DFT results

Q: What does DFT-HSE06 give for half-Heusler CdLiP (space group F-43m, cubic)?
A: The magnetic moment per atom is 0.00 μB per atom.

Task: estimate the r2SCAN+rVV10 result for NaSbTe$_2$ (space group R-3m, rhombohedral).
Answer: formation enthalpy -0.54 eV atom⁻¹

Task: estimate the DFT-r2SCAN result for intermetallic ScMg$_7$ (space group Im-3m, cubic).
Answer: crystallographic density D$_x$ 1.97 g/cm3, energy above the lowest-energy combination of other phases 16 meV per atom, cohesion energy 2.00 eV atom⁻¹ and density of states at the Fermi level 0.48 per eV per atom

Task: estimate the HSE06 (with r2SCAN's spin-orbit coupling added) result for WMg$_2$Te$_2$Cl$_4$ (space group P3m1, trigonal) (gap: HSE06, wavelength: 589, thickness: 500).
Answer: theoretical electronic band gap E$_g$ with SOC included 1.01 eV and theoretical E$_g$^dir − E$_g$ (with SOC) 0.00 eV

Q: What does DFT-r2SCAN give for the titanium boride Ti$_3$B$_4$ (space group Immm, orthorhombic)?
A: The crystallographic density D$_x$ is 4.58 g/cm3, the energy above the lowest-energy combination of other phases is -5 meV per atom, the cohesion energy is 6.54 eV atom⁻¹ and the density of states at the Fermi level is 0.30 per eV per atom.
In experiments on it, the density is 4.558 g/cm³ (X-ray density).

Task: estimate the DFT-r2SCAN result for the lithium tungsten oxide Li$_2$WO$_4$ (space group P-1, triclinic).
Answer: average volume per atom 10.6 A^3/atom
Measurements on Li2WO4 (C2/c) find a volume of 10.36 Å³/atom (diffraction).

Q: What does at 0 K, r2SCAN+rVV10 give for the sodium tin phosphide NaSnP (space group P6$_3$mc, hexagonal)?
A: The max. clamped EO coefficient r$_{ij}$ is 2.11 pm/V, the largest n³r at constant strain is 36.4 pm/V and the constant-strain n³r normalised by the permittivity along the field for the most favourable direction is 3.43 pm/V.

Q: What does G0W0 with spin-orbit coupling give for TlI (space group Fm-3m)?
A: The theoretical energy gap is 2.86 eV.
Measurements on TlI (Cmcm) find a band gap of 2.79 eV.